Computed values

| formula | symmetry | system | method | remark | result | measured |
|---|---|---|---|---|---|---|
| C7H5BrTe2 | P21 | - | HSE06+D3(BJ) | - | theoretical energy band gap 0.75 eV | - |
| monoclinic Co₃IrGe₄ | C2/m | - | r2SCAN+rVV10 | - | DOS near E_F (about ±0.2 eV) 0.514 states/eV per atom | - |
| tetragonal Ti₂Co₃Ni₂Al₃ | P4mm | 6 GPa | PET-OMat-S (machine-learned potential) | - | average volume per atom 12.0 Å^3/atom | - |
| BeCdHgSe3 | Cm | - | hybrid DFT (HSE06) | - | density 6.311 g/cm³; avg. NN distance r_NN 2.377 Å; cell parameter a 13.61 Å; unit-cell parameter b 4.054 Å; unit-cell edge length c 5.911 Å; β (conventional cell) 115.6 deg | - |
| rhombohedral PbSn₄Te₅ | R-3m | - | DFT (r2SCAN) | - | formation energy from the elements -0.31 eV atom⁻¹ | - |
| orthorhombic ordered YSc₀.₅In₀.₅N₂ | Pmmm | - | hybrid DFT (HSE06) | - | theoretical direct gap E_g,dir 1.752 eV | - |
| monoclinic CaCoS₂O₈ | C2/m | uniaxial [100] strain of -1% | DFT (r2SCAN) | - | theoretical energy band gap 1.79 eV | - |
| monoclinic Zr₂Ta₂C₃ | C2/m | 4.5 GPa | DFT (r2SCAN) | - | cell parameter a 10.90 Å; unit-cell parameter b 3.238 Å; unit-cell edge length c 5.490 Å; density 10.27 g/cm³; avg. NN distance r_NN 2.192 Å; distance from zirconium to the closest atom in its first coordination shell 2.287 Å | - |
| hexagonal CsYbS₂ | P6₃/mmc | - | hybrid DFT (HSE06) | - | bulk modulus B 46 GPa | - |
| hexagonal SmCo₃B₂ | P6/mmm | - | DFT (r2SCAN) | doubtful | average volume per atom 10.9 Å^3/atom | volume 11.29 Å³/atom (diffraction) |
| Hf6SnSi | Pm-3 | on the lattice of Hf6WSi | DFT (PBEsol) | - | DOS near E_F (about ±0.2 eV) 1.126 states/eV per atom; G_Hill 55.41 GPa; Hill Young's modulus E_H 147.1 GPa; elastic modulus C11 275.3 GPa; elastic modulus C12 75.75 GPa; elastic modulus C44 36.56 GPa | - |
| cubic Co₃CuN | Pm-3m | - | DFT (r2SCAN) | - | DOS near E_F (about ±0.2 eV) 0.382 states/eV per atom; DOS spin polarization near E_F -57.88 %; G_Hill 99.50 GPa; Hill Young's modulus E_H 258.2 GPa; elastic modulus C11 409.8 GPa; elastic modulus C12 113.9 GPa | - |
| cubic FePt₂Ge | Fm-3m | - | DFT-LDA | - | DOS near E_F (about ±0.2 eV) 1.191 states/eV per atom; mean Fermi speed 3.215 10⁵ m/s; DOS spin polarization near E_F -55.93 %; maximum site-projected spin moment 2.714 Bohr magnetons | - |
| rhombohedral CaNiSi₂ | R-3m | - | DFT (r2SCAN) | - | average volume per atom 17.4 Å^3/atom | - |
| CrNi6Sb | P4/mmm | - | DFT (r2SCAN) | doubtful: the cells may be in different spin or electronic states, so their differences needn't come from the stated change | magnetic moment per atom 0.36 μB per atom | - |
| orthorhombic Cu₂CdSiTe₄ | Ama2 | - | TM | doubtful: it includes the strain energy of another functional's geometry | formation energy from the elements -0.04 eV atom⁻¹ | - |
| monoclinic GeIBr₂ | C2/m | 3 GPa | HSE06+D3 | - | theoretical direct gap E_g,dir 3.206 eV; orientationally averaged effective hole mass (harmonic average) 1.599 m_0 | - |
| Fe2C | I4/mcm | - | DFT (PBEsol) | - | DOS near E_F (about ±0.2 eV) 0.914 states/eV per atom; DOS spin polarization near E_F -30.15 %; maximum site-projected spin moment 1.636 Bohr magnetons; spin-orbit-induced magnetic anisotropy energy (positive for an easy axis) -0.010 meV per atom; magnetocrystalline anisotropy energy density (positive for an easy axis) -0.194 MJ/m³; orbital part of the moment on the most strongly magnetic element 0.026 Bohr magnetons | - |
| cubic NaBaTiBiO₆ | F-43m | -1% (001) biaxial strain | hybrid DFT (HSE06) | doubtful | electron effective mass m* 0.35 m_0 | - |
| rhombohedral Ni₂CuIn₄ | R-3m | lattice fixed to that of Ni₂CuSn₄ | MACE-MPA-0 (machine-learned potential) | - | G_Hill 24.02 GPa; Hill Young's modulus E_H 64.83 GPa; elastic modulus C11 97.33 GPa; elastic modulus C12 61.77 GPa; elastic modulus C13 55.51 GPa; elastic modulus C33 106.3 GPa | - |
| tetragonal Mn₃CoFe₆Ni₆ | I4mm | uniaxial [001] strain of -1.5% | DFT (PBEsol) | - | DOS near E_F (about ±0.4 eV) 1.288 states/eV per atom; DOS spin polarization near E_F 7.74 %; maximum site-projected spin moment 2.878 Bohr magnetons; energy relative to the unstrained structure 1.681 meV per atom; uniaxial normal stress (compression negative) -2.881 GPa | - |
| hexagonal Y₃RuZn₃Ge₂ | P-62m | - | PET-MAD-S 1.6 (machine-learned potential) | - | lowest ω_opt(Γ) (< 0 if imaginary) 100.4 cm^-1 | - |
| tetragonal Ni₉AlSn₂ | P4/mmm | - | MACE-MPA-0 (machine-learned potential) | - | bulk modulus B 170 GPa | - |
| trigonal MoSiGe | P3₂12 | +0.75% (11-20) biaxial strain | hybrid DFT (HSE06) | - | theoretical direct gap E_g,dir 0.957 eV | - |
| tetragonal CrPt₅ | P4/mmm | - | MACE-MPA-0 (machine-learned potential) | - | lowest ω_opt(Γ) (< 0 if imaginary) 49.10 cm^-1 | - |
| orthorhombic Pd₅In | Cmmm | sheared by +1.2% between the [010] and [100] axes | vdW-DF-cx | - | DOS near E_F (about ±0.2 eV) 0.900 states/eV per atom | - |
| trigonal Cu₂UF₆ | P321 | - | hybrid DFT (HSE06) | - | magnetic moment per atom 0.22 μB per atom | - |
| orthorhombic ordered In₀.₇₅Al₀.₂₅Sb | Amm2 | lattice fixed to that of Ga₃AlSb₄ | DFT (PBEsol) | - | theoretical energy band gap 0.67 eV | - |
| tetragonal AgCu₂I₄ | P-42m | -1% (110) biaxial strain | DFT (PBEsol) | - | average volume per atom 30.7 Å^3/atom | - |
| monoclinic Pd₂Pt₇AuAg | Cm | -0.5% (010) biaxial strain | DFT (r2SCAN) | - | DOS near E_F (about ±0.4 eV) 1.233 states/eV per atom; energy relative to the unstrained structure 0.287 meV per atom; ⟨σ_∥⟩ (tension positive) -0.662 GPa | - |
| rhombohedral ordered Mg₀.₅Zn₀.₅O | R-3m | - | MACE-MPA-0 (machine-learned potential) | - | average volume per atom 9.9 Å^3/atom | - |
| tetragonal LaAgC | P4/nmm | lattice fixed to that of LaAgO | DFT (r2SCAN) | - | avg. NN distance r_NN 2.617 Å; mean distance between the carbon site and the 4 closest atoms 2.426 Å | - |